NbW in Pm3̄m, No. 221, superlattice with a 1 + 1 repeat by DFT (PBEsol) → total EPC strength λ 0.258, electronic mean free path at T = 300 K 17.64 nm
BaAu₂ in P6/mmm, No. 191, (101̄0) plane strained biaxially by +0.5% by DFT (PBEsol) → total EPC strength λ 0.326, electronic mean free path at T = 300 K 12.41 nm
PtCu₃ in Pmmm, No. 47 by DFT (PBEsol) → total EPC strength λ 0.120, electronic mean free path at T = 300 K 30.57 nm
CuAl2 in Fm-3m, on the lattice of AuAl2 by DFT (PBEsol) → total EPC strength λ 0.362, electronic mean free path at T = 300 K 16.66 nm
MgCu2-type ZrZn₂, -3% [001] uniaxial strain by r2SCAN meta-GGA (remark: doubtful: the k-mesh, or the interpolation on it, may be too coarse) → total EPC strength λ 0.952
HfN in Fm-3m, on the lattice of HfC by r2SCAN meta-GGA → total EPC strength λ 1.322, electronic mean free path at T = 300 K 2.808 nm
Ag in Fm3̄m, No. 225, pressurized to 20 GPa by DFT (PBEsol) → total EPC strength λ 0.089, electronic mean free path at T = 300 K 71.11 nm [experiment: Ag (Fm-3m) at ambient pressure: electron–phonon coupling constant 0.11 (tunnelling)]
ordered Ta₀.₅Nb₀.₅ in Pm3̄m, No. 221, fixed TaMo cell by r2SCAN meta-GGA → total EPC strength λ 1.098, electronic mean free path at T = 300 K 3.539 nm [experiment: unstrained NbTa (alloy, Im-3m): electron–phonon coupling constant 0.78 (by McMillan's formula, from measured Tc and Debye temperature)]